Calculated properties

r2SCAN predicts that Zn2Cd4SeTe5 in Pmm2 (+2.4% biaxial strain in the (010) plane) has a cell volume per atom of 32.8 Å³ per atom. PET-MAD-S 1.6 (machine-learned potential) gives GaScAl2O6 in R3 (+2% biaxial strain in the (0001) plane) a cell volume per atom of 9.7 Å³ per atom. PBEsol predicts that RbKAl2Cl8 in Cmmm has a cell volume per atom of 25.9 Å³ per atom. r2SCAN gives cubic perovskite CsCdF3 in Pm-3m (+1% biaxial strain in the (111) plane) a cell volume per atom of 18.3 Å³ per atom. vdW-DF2 gives Ba2CoMoO6 in Fm-3m (at 5 GPa) a cell volume per atom of 13.7 Å³ per atom. Experimentally, Ba2CoMoO6 (Fm-3m) at ambient pressure has a volume of 13.22 Å³/atom (diffraction). PBEsol predicts that Cd3MgZn2O6 in P31m (-1% uniaxial strain along [11-20]) has a cell volume per atom of 13.8 Å³ per atom. optB88-vdW predicts that Ga2BiI in P-6m2 has a cell volume per atom of 35.0 Å³ per atom. PBE gives BaCuRuAs2 in I-4m2 (+1.5% biaxial strain in the (001) plane) a cell volume per atom of 22.0 Å³ per atom. SevenNet-0 (machine-learned potential) predicts that Sr2MoO4 in I4/mmm (at 6 GPa) has a cell volume per atom of 14.3 Å³ per atom. EAM (force field) gives AlCu in R-3m a cell volume per atom of 14.4 Å³ per atom. Experiment gives AlCu (C2/m) a volume of 14.03 Å³/atom (diffraction). PBEsol gives MnPtTe2 in Pmma (+2% uniaxial strain along [100]) a cell volume per atom of 20.8 Å³ per atom. revPBE gives InGaAlP3 in Imm2 (+2% biaxial strain in the (001) plane) a cell volume per atom of 23.6 Å³ per atom. PET-OMAD-S (machine-learned potential) gives Sb4Te3Se3 in Cm (-2.25% biaxial strain in the (001) plane) a cell volume per atom of 28.3 Å³ per atom. PBE predicts that Na2CuF4 in P21/c (+1% uniaxial strain along [010]) has a cell volume per atom of 13.0 Å³ per atom. When unstrained Na2CuF4 (P21/c) is measured, the volume is 12.26 Å³/atom (diffraction). LDA gives B2 TiCo in Pm-3m (remark: doubtful) a cell volume per atom of 12.2 Å³ per atom. LAK predicts that RuNiGeSi in P4mm has a cell volume per atom of 12.9 Å³ per atom. revPBE gives Al2PAs in R-3m (+1% biaxial strain in the (0001) plane) a cell volume per atom of 17.9 Å³ per atom. PET-OMat-S (machine-learned potential) gives CdNiO2 in R-3m (+2.4% biaxial strain in the (0001) plane) a cell volume per atom of 11.7 Å³ per atom. SevenNet-l3i5 (machine-learned potential) predicts that Co3Pt in Pm-3m (at 5 GPa) has a cell volume per atom of 11.9 Å³ per atom. RPBE gives 4H-germanium (+2.4% biaxial strain in the (0001) plane) a cell volume per atom of 25.5 Å³ per atom. Experiment gives unstrained Ge (Fd-3m) a volume of 22.63 Å³/atom (298 K, diffraction). PBEsol gives ZrNbO4 in P21/m a cell volume per atom of 10.7 Å³ per atom. PBEsol gives RbLaTiO4 in I4mm a cell volume per atom of 16.2 Å³ per atom. PET-MAD-S 1.6 (machine-learned potential) gives CsRbCl2 in P4/mmm (-1% biaxial strain in the (001) plane) a cell volume per atom of 32.4 Å³ per atom. MACE-MPA-0 (machine-learned potential) gives FeB-type lanthanum monosilicide a cell volume per atom of 25.2 Å³ per atom. In the lab, it shows a volume of 25.16 Å³/atom (diffraction).